Calculated properties

Calculations on Sr2TiGeO6 in Fm-3m with r²SCAN (remark: without LO-TO splitting) yield a highest phonon wavenumber at q = 0 (without LO–TO splitting) of 827 cm^-1.
Calculations on CrNbC2 in P4/mmm with PET-OMat-S (machine-learned potential) (remark: without LO-TO splitting) yield a highest phonon wavenumber at q = 0 (without LO–TO splitting) of 615 cm^-1.
With MS2, we obtain for trigonal Te (under biaxial strain of +1.5% in the (10-10) plane) (remark: without LO-TO splitting) a highest phonon wavenumber at q = 0 (without LO–TO splitting) of 134 cm^-1. As measured, unstrained Te (trigonal, P3121) has a highest zone-centre phonon of 140 cm⁻¹ (300 K, Raman scattering).
With DFT-LDA, we obtain for KLi2BN2 in I4/mmm (under biaxial strain of +1.5% in the (110) plane) (remark: without LO-TO splitting) a highest phonon wavenumber at q = 0 (without LO–TO splitting) of 1700 cm^-1.
Calculations on inverse perovskite Ti3AlN (under 6 GPa) with PBEsol+U (remark: without LO-TO splitting) yield a highest phonon wavenumber at q = 0 (without LO–TO splitting) of 671 cm^-1.
With PET-MAD-S 1.6 (machine-learned potential), we obtain for Zr2N2O in I4/mmm (at 1.5 GPa) (remark: without LO-TO splitting) a highest phonon wavenumber at q = 0 (without LO–TO splitting) of 746 cm^-1.
Calculations on Cs2LiSbI6 in Fm-3m with PET-OMAD-S (machine-learned potential) (remark: without LO-TO splitting) yield a highest phonon wavenumber at q = 0 (without LO–TO splitting) of 197 cm^-1.
With PET-OMAD-S (machine-learned potential), we obtain for Pb4C3Ge in Amm2 (remark: without LO-TO splitting) a highest phonon wavenumber at q = 0 (without LO–TO splitting) of 476 cm^-1.
Calculations on wurtzite SiC (uniaxially strained by -1% along [0001]) with WC (remark: without LO-TO splitting) yield a highest phonon wavenumber at q = 0 (without LO–TO splitting) of 840 cm^-1. Measurements on unstrained SiC (3-layer polytype, F-43m) find a highest zone-centre phonon of 795 cm⁻¹ (Raman).
With r²SCAN, we obtain for Co2P in Fm-3m (remark: without LO-TO splitting) a highest phonon wavenumber at q = 0 (without LO–TO splitting) of 419 cm^-1.
Calculations on PbSi3C2Ge2 in Cmm2 with PET-MAD-S 1.6 (machine-learned potential) (remark: without LO-TO splitting) yield a highest phonon wavenumber at q = 0 (without LO–TO splitting) of 748 cm^-1.
With SevenNet-0 (machine-learned potential), we obtain for VCr2N3 in P-6m2 (remark: without LO-TO splitting) a highest phonon wavenumber at q = 0 (without LO–TO splitting) of 683 cm^-1.